Computed values

| formula | space group | system | expt. | method | remark | result |
|---|---|---|---|---|---|---|
| A15 Mo3Si | Pm-3n | - | - | r2SCAN+SOC | doubtful: the k-mesh, or the interpolation on it, may be too coarse | N(E) within ~0.4 eV of E_F 0.462 states/eV per atom |
| BaSrFe2Co2P4 | C222 | superlattice, 1/1 stacking | - | HSE03 | - | computed band gap 0.00 eV |
| AuIn | P63/mmc | - | AuIn (phase not stated): formation enthalpy -10.8 kcal/mol, or -0.234 eV/atom (298.15 K) | HSE06 hybrid DFT | - | E_form -0.24 eV/atom |
| La2Ni2SnSiN2 | P4mm | superlattice, 1/1 stacking | - | r2SCAN+rVV10 | - | N(E) within ~0.4 eV of E_F 0.398 states/eV per atom |
| CsBiTe2 | R3m | - | - | r2SCAN meta-GGA | - | E_form -0.73 eV/atom |
| NbMoS4 | R3m | superlattice, 2/2 stacking | - | BEEF-vdW | - | volume 20.1 A^3/atom |
| AlGaSSe2 | Imm2 | superlattice, 1/1 stacking | - | r2SCAN meta-GGA | - | m_e* 0.45 mₑ |
| Ga | Cmcm | - | volume 18.68 Å³/atom (257 K, diffraction) | WC | - | volume 18.3 A^3/atom |
| CsKAu2Cl8 | C2 | 1 + 1 superlattice | - | HSE06 hybrid DFT | - | density ρ 3.638 g/cm3; nearest-neighbor distance averaged over all atoms 2.494 angstrom; a 12.74 angstrom; unit-cell edge length b 5.940 angstrom; lattice constant c 10.47 angstrom; cell angle beta (conventional cell) 101.8 ° |
| Sr2FeRuO6 | Fm-3m | - | - | r2SCAN meta-GGA | - | maximum atom-resolved spin moment 3.978 μ_B |
| Y3Sc3Zn2N2 | R-3m | 1 + 1 superlattice | - | optB88-vdW | - | computed band gap 0.00 eV |
| Pd2Pt2SiGe | P3m1 | superlattice, 1/1 stacking | - | r2SCAN meta-GGA | - | E_form -0.59 eV/atom |
| Cu2GeSTe2 | Imm2 | - | - | PET-OMat-S (machine-learned potential) | - | volume 24.4 A^3/atom |
| YScN2 | P4/mmm | superlattice, 1/1 stacking | - | r2SCAN meta-GGA | - | bulk elastic modulus 186 GPa |
| YLuBiO2 | Cmmm | 1 + 1 superlattice | - | DFT-LDA | - | volume 18.5 A^3/atom |
| Pb2Cd2S3Se | R3m | - | - | MACE-MPA-0 (machine-learned potential) | - | volume 24.4 A^3/atom |
| Sb2SSe2 | - | 2D sheet, bilayer, 0° twist, Se atop S | - | HSE03 | - | computed band gap 0.60 eV |
| InGa2AsPSb | Pmm2 | superlattice, 1/1 stacking | - | PET-MAD-S 1.6 (machine-learned potential) | - | volume 25.5 A^3/atom |
| Hf2Fe3As2 | R3m | - | - | MACE-MPA-0+D3(BJ) (machine-learned potential) | - | second-order elastic constant C44 74.19 GPa; ω_max(Γ) of the simulation cell 245.1 cm⁻¹; Poisson's ratio (Voigt–Reuss–Hill average) 0.349; aggregate compressional wave velocity V_P 5.035 km s⁻¹; transverse acoustic velocity v_T in polycrystalline form 2.426 km s⁻¹; θ_D^el 336.6 K |
| ordered Si0.5Ge0.5O2 | P2221 | superlattice, 2/2 stacking | - | HSE06 hybrid DFT | - | hole conductivity effective mass (directional harmonic mean) 3.093 mₑ |
| orthorhombic LaTaO4 | - | - | volume 13.72 Å³/atom (diffraction) | MACE-MPA-0 (machine-learned potential) | - | volume 14.1 A^3/atom |
| TaNbMo2C2 | P3m1 | - | - | r2SCAN meta-GGA | - | N(E) within ~0.4 eV of E_F 0.367 states/eV per atom |
| WZ GaAs | - | - | GaAs (zincblende, F-43m): band gap 1.43 eV | rSCAN | - | computed band gap 0.98 eV |
| ordered Al0.5Ga0.5 | C2/m | superlattice, 2/2 stacking | - | r2SCAN meta-GGA | - | mean separation ⟨d⟩ between gallium and its 8 closest neighbors 2.793 angstrom; mean separation ⟨d⟩ between aluminum and its 8 closest neighbors 2.771 angstrom |